First-principles data

At the r²SCAN level, SnCd4Se5 [I-4] (+2% biaxial strain in the (001) plane) shows a lowest zone-centre optic mode frequency (negative when imaginary) of 36.27 1/cm, an ε$_{∞}$ (isotropic average) of 7.082 and a directionally averaged long-wavelength refractive index of 2.661. According to GGA-PBEsol, Pb$_{7}$SnSe$_{8}$ [P4/mmm] has a lowest zone-centre optic mode frequency (negative when imaginary) of -27.37 1/cm. At the PET-OMat-S (machine-learned potential) level, Li$_{2}$CuP [F$\bar{4}$3m] shows a lowest zone-centre optic mode frequency (negative when imaginary) of 159.5 1/cm, an orientation-averaged phonon thermal conductivity at room temperature of 1.633 W/(m·K) and a Tr(κ$_{L}$)/3 at room temperature with zero isotopic mass variance of 1.645 W/(m·K). According to r²SCAN, gahnite (ZnAl$_{2}$O$_{4}$) has a lowest zone-centre optic mode frequency (negative when imaginary) of 193.5 1/cm, an ε$_{∞}$ (isotropic average) of 3.223, a directionally averaged long-wavelength refractive index of 1.795 and an optical anisotropy Δn (n$_{e}$ − n$_{o}$) of 0.000. In the lab, it shows a refractive index of 1.8 (gahnite, at 589 nm). According to PET-MAD-S 1.6 (machine-learned potential), WAlS$_{4}$ [C2/m] has a lowest zone-centre optic mode frequency (negative when imaginary) of 88.27 1/cm. According to rVV10, ordered In$_{0.75}$Ga$_{0.25}$Se [R3m] has a lowest zone-centre optic mode frequency (negative when imaginary) of 18.63 1/cm. At the r²SCAN level, InVSe2 [P-6m2] (+2.25% shear strain between [0001] and [1-100]) shows a lowest zone-centre optic mode frequency (negative when imaginary) of 22.68 1/cm. At the GGA-PBEsol level, Ag$_{2}$CdSiSSe$_{3}$ [Cm] shows a lowest zone-centre optic mode frequency (negative when imaginary) of 28.68 1/cm. According to r²SCAN, Nb$_{2}$Pd [Fmmm] (+1% (100) biaxial strain, out-of-plane dimension fixed) has a lowest zone-centre optic mode frequency (negative when imaginary) of 77.09 1/cm. At the GGA-PBEsol level, Sn$_{2}$O$_{3}$ [P2$_{1}$/c] (in the Pb$_{2}$O$_{3}$ lattice) shows a lowest zone-centre optic mode frequency (negative when imaginary) of 57.23 1/cm, an ε$_{∞}$ (isotropic average) of 6.368 and a directionally averaged long-wavelength refractive index of 2.523. At the SevenNet-0+D3(BJ) (machine-learned potential) level, Ba$_{2}$MgF$_{6}$ [P$\bar{3}$m1] shows a lowest zone-centre optic mode frequency (negative when imaginary) of -41.91 1/cm. According to PET-OMAD-S+D3(BJ) (machine-learned potential), NiAs-type BaO [P63/mmc] (+1% biaxial strain in the (10-10) plane) has a lowest zone-centre optic mode frequency (negative when imaginary) of 83.96 1/cm, an orientation-averaged phonon thermal conductivity at room temperature of 4.698 W/(m·K), a κ$_{L}$ perpendicular to c at room temperature of 4.070 W/(m·K), a c-axis lattice thermal conductivity at room temperature of 5.956 W/(m·K) and a Tr(κ$_{L}$)/3 at room temperature with zero isotopic mass variance of 4.709 W/(m·K). In the lab, unstrained BaO (Fm-3m) shows a thermal conductivity of 3 W/(m K) (300 K, experimental value quoted from Landolt-Börnstein) and a thermal conductivity of 2.3 W/(m K) (300 K). According to GGA-PBEsol, Mg$_{2}$RuGa$_{3}$ [R$\bar{3}$m] (under biaxial strain of -1% in the (0001) plane) has a lowest zone-centre optic mode frequency (negative when imaginary) of 51.74 1/cm. According to HSE, ordered In$_{0.25}$Ga$_{0.75}$P$_{0.5}$Sb$_{0.5}$ [P$\bar{4}$m2] has a lowest zone-centre optic mode frequency (negative when imaginary) of 53.88 1/cm. At the EAM (force field) level, Fe2PtPd [P4/mmm] (+1.6% biaxial strain in the (001) plane) shows a lowest zone-centre optic mode frequency (negative when imaginary) of 115.9 1/cm. According to HSE, Zr3In [P63/mmc] has a lowest zone-centre optic mode frequency (negative when imaginary) of 101.2 1/cm. According to HSE12s, Ba$_{3}$Bi$_{2}$ [P$\bar{3}$m1] has a lowest zone-centre optic mode frequency (negative when imaginary) of 49.58 1/cm. At the HSE12s level, MnGaGe [P4/nmm] (under +2.25% shear between [110] and [001]) (remark: doubtful) shows a lowest zone-centre optic mode frequency (negative when imaginary) of 68.38 1/cm. According to GGA-PBEsol, YLiS$_{2}$ [P2/m] has a lowest zone-centre optic mode frequency (negative when imaginary) of 96.77 1/cm, an ε$_{∞}$ (isotropic average) of 5.404 and a directionally averaged long-wavelength refractive index of 2.325. According to SevenNet-0 (machine-learned potential), tetragonal MoGe$_{2}$ (uniaxially strained by +0.8% along [001]) has a lowest zone-centre optic mode frequency (negative when imaginary) of 60.42 1/cm. According to r²SCAN, BaAl2O4 [P6322] (+1.5% uniaxial strain along [1-100], other dimensions held) has a lowest zone-centre optic mode frequency (negative when imaginary) of 49.35 1/cm. At the PET-OMat-S (machine-learned potential) level, ordered In$_{0.8}$Ga$_{0.2}$P$_{0.4}$Sb$_{0.6}$ [R3m] (in the In$_{4}$GaAs$_{2}$Sb$_{3}$ lattice) shows a lowest zone-centre optic mode frequency (negative when imaginary) of 27.33 1/cm. At the r2SCAN+D3(BJ) level, laitakarite (Bi$_{4}$Se$_{3}$) [R$\bar{3}$m] shows a lowest zone-centre optic mode frequency (negative when imaginary) of 23.32 1/cm. At the GGA-PBEsol level, ScLiO$_{2}$ [P6$_{3}$/mmc] shows a lowest zone-centre optic mode frequency (negative when imaginary) of -121.4 1/cm, an ε$_{∞}$ (isotropic average) of 3.769, a directionally averaged long-wavelength refractive index of 1.941 and an optical anisotropy Δn (n$_{e}$ − n$_{o}$) of -0.296. According to GGA-PBEsol, MgHg$_{5}$Se$_{4}$Te$_{2}$ [P3m1] (under biaxial strain of -2% in the (0001) plane) has a lowest zone-centre optic mode frequency (negative when imaginary) of 13.77 1/cm. According to PET-MAD-S 1.6 (machine-learned potential), Pt2Al3 [I4/mmm] has a lowest zone-centre optic mode frequency (negative when imaginary) of 82.24 1/cm. At the r2SCAN+D3(BJ)-ATM level, Ca3P2O8 [C2/m] shows a lowest zone-centre optic mode frequency (negative when imaginary) of -44.07 1/cm, an ε$_{∞}$ (isotropic average) of 3.044 and a directionally averaged long-wavelength refractive index of 1.745. When Ca3P2O8 (phase not stated) is measured, the refractive index is 1.629 (at 589 nm). At the r²SCAN level, K$_{2}$NaNbO$_{8}$ [I$\bar{4}$2m] shows a lowest zone-centre optic mode frequency (negative when imaginary) of 55.93 1/cm, an ε$_{∞}$ (isotropic average) of 2.718, a directionally averaged long-wavelength refractive index of 1.649 and an optical anisotropy Δn (n$_{e}$ − n$_{o}$) of -0.002. According to HSE, W$_{2}$GaC [P6$_{3}$/mmc] (external pressure of 4.5 GPa) has a lowest zone-centre optic mode frequency (negative when imaginary) of 61.35 1/cm. According to SevenNet-l3i5 (machine-learned potential), RbF$_{2}$ [I4/mmm] (uniaxially strained by +2% along [100]) has a lowest zone-centre optic mode frequency (negative when imaginary) of 110.0 1/cm. At the r²SCAN level, NaAg2ScCl6 [R-3] (+2% uniaxial strain along [1-100]) shows a lowest zone-centre optic mode frequency (negative when imaginary) of 32.00 1/cm, an ε$_{∞}$ (isotropic average) of 3.428 and a directionally averaged long-wavelength refractive index of 1.851. According to BEEF-vdW, HfNbCN [P4/mmm] has a lowest zone-centre optic mode frequency (negative when imaginary) of 165.2 1/cm.